DFT results

the study of adsorption in HSE06 (starting from r2SCAN's structures) gives the (203) surface of Pt2Ag [Pnma] a ΔE_S* (HSE06) of -1.846 eV.
r2SCAN+rVV10 predicts that NdOCl [P4/nmm] has a modulus of elasticity in shear of 43 GPa and an elastic modulus of 111 GPa.
r2SCAN gives the (132) surface of V2Ru3Si [Cmmm] a surface energy σ of 2.41 J m-2.
r2SCAN+rVV10 predicts that Cu3VS4 [I-42m, #121] (remark: with most of the surface rearranged) has an area fraction of {001} facets in the Wulff shape of 24 %.
r2SCAN predicts that SrNdCuS3 [Pnma, #62] (remark: 4f levels left out) has a calculated energy gap of 1.27 eV. When SrNdCuS3 (Pnma) is measured, the band gap is 1.94 eV (powder, diffuse reflectance).
PBEsol predicts that Hf5Si3N [P6_3/mcm, #193] has a net magnetic moment μ of 0.00 μB/atom.
r2SCAN predicts that Sc4ZrO [R-3m, #166] has a volume of 19.8 Å3/atom.
r2SCAN gives BeGa2S4 [I-42m] a ΔE_f of -0.94 eV atom⁻¹.